Computed values

When zinc-blende ZnO is calculated with PBE+D3(BJ), the average electron effective mass is 0.12 m₀. In the lab, ZnO (P63mc) shows an electron mass of 0.3 m_e.
We ran PBEsol on Al2 Ga1 N3 (I4/mmm, tetragonal) (+2% uniaxial strain along [100]) (remark: doubtful) and found that its average electron effective mass is 0.35 m₀.
When ZB indium monophosphide (-0.75% biaxial strain in the (001) plane) is calculated with PBEsol, the average electron effective mass is 0.05 m₀. When unstrained InP (F-43m) is measured, the electron mass is 0.077 m_e (at Γ).
When cubic aluminum monophosphide (at 0.5 GPa) is calculated with PBE, the average electron effective mass is 0.32 m₀.
We ran mBJ on Ag1 O2 Rh1 (R-3m, rhombohedral) and found that its average electron effective mass is 0.79 m₀.
We ran r2SCAN on Al1 Ba1 Ge1 H1 (P3m1, trigonal) (-1% biaxial strain in the (0001) plane) and found that its average electron effective mass is 0.49 m₀.
We ran PBEsol on calcium dicarbide-I and found that its average electron effective mass is 0.43 m₀.
When cubic perovskite caesium cadmium fluoride (Pm-3m, cubic) (+2% biaxial strain in the (001) plane) is calculated with r2SCAN, the average electron effective mass is 0.42 m₀.
We ran vdW-DF-C09 on boron subphosphide (R-3m, rhombohedral) (+2.4% biaxial strain in the (0001) plane) and found that its average electron effective mass is 0.37 m₀.
We ran LDA on cristobalite-type BAsO4 (I-4) and found that its average electron effective mass is 0.66 m₀.
When rock-salt lithium bromide is calculated with LDA, the average electron effective mass is 0.34 m₀.
We ran LDA on calcium carbodiimide (R-3m, rhombohedral) (on the lattice of CdCN2) and found that its average electron effective mass is 0.58 m₀.
When ceria (ceric oxide) (+1.5% biaxial strain in the (001) plane) is calculated with LDA (remark: doubtful), the average electron effective mass is 3.44 m₀.
We ran SCAN on RbN3 (P4/mmm) (at 8 GPa) and found that its average electron effective mass is 0.58 m₀.
When tetragonal PbTiO3 (P4mm) (at 15 GPa) is calculated with PBE (remark: doubtful), the average electron effective mass is 0.68 m₀.
When ordered Ga0.5Al0.5P (P-4m2, tetragonal) (+2.4% biaxial strain in the (110) plane) is calculated with PBE, the average electron effective mass is 0.34 m₀.
We ran rSCAN on zinc-blende CdSe (F-43m) (+1.6% biaxial strain in the (111) plane) and found that its average electron effective mass is 0.09 m₀. In experiments on CdSe (F-43m), the electron mass is 0.119 m_e (film, doped, 10.5 nm, 4.2 K, cyclotron resonance).
When wurtzite BeTe (P63mc) is calculated with PBEsol (remark: doubtful), the average electron effective mass is 0.36 m₀.
When antifluorite Na2S (Fm-3m) (at 4 GPa) is calculated with PBE, the average electron effective mass is 0.29 m₀.
We ran GLLB-SC on Cd1 F8 Pb3 (Pm-3m, cubic) and found that its average electron effective mass is 2.32 m₀.
We ran PBEsol on lanthanum oxytelluride (I4/mmm, tetragonal) (+4.5% biaxial strain in the (001) plane) (remark: doubtful) and found that its average electron effective mass is 1.71 m₀.
When Ga1 N2 Y1 (P3m1, trigonal) (-3% biaxial strain in the (0001) plane, other dimensions held) is calculated with PBEsol, the average electron effective mass is 0.17 m₀.
We ran PBE on Al3 As1 Sb2 (I-4m2, tetragonal) and found that its average electron effective mass is 0.10 m₀.
When wurtzite GeC (P63mc) (at 1.5 GPa) is calculated with TPSS, the average electron effective mass is 0.33 m₀.
When Ga2 N3 Sc1 (I-4m2, tetragonal) is calculated with TASK, the average electron effective mass is 0.28 m₀.
When beta-cristobalite SiO2 (I-42d) (-1% biaxial strain in the (001) plane) is calculated with rSCAN, the average electron effective mass is 0.54 m₀. When SiO2 (amorphous) is measured, the electron mass is 0.5 m_e (film, tunnelling effective mass, thermally grown thin oxide, Fowler-Nordheim tunnelling).
We ran PBEsol on Ga1 H1 Si1 Sr1 (P3m1, trigonal) (-1% biaxial strain in the (0001) plane) and found that its average electron effective mass is 0.30 m₀.
When zinc-blende ZnSe (F-43m, cubic) (at 1 GPa) is calculated with PBE, the average electron effective mass is 0.09 m₀. As measured, ZnSe (cubic, F-43m) at ambient pressure has an electron mass of 0.17 m_e.
When Al2 In1 N3 (P3m1, trigonal) is calculated with LDA (VWN), the average electron effective mass is 0.21 m₀.
When rutile SnO2 (P42/mnm) (at 3 GPa) is calculated with GLLB-SC, the average electron effective mass is 0.25 m₀. In experiments on SnO2 (P42/mnm) at ambient pressure, the electron mass is 0.3 m_e (density-of-states).
When B1 barium monoselenide (-1% uniaxial strain along [110]) is calculated with TASK (remark: doubtful), the average electron effective mass is 0.41 m₀.
We ran WC on NaCl-type strontium monotelluride (-1.2% biaxial strain in the (110) plane) (remark: doubtful) and found that its average electron effective mass is 0.33 m₀.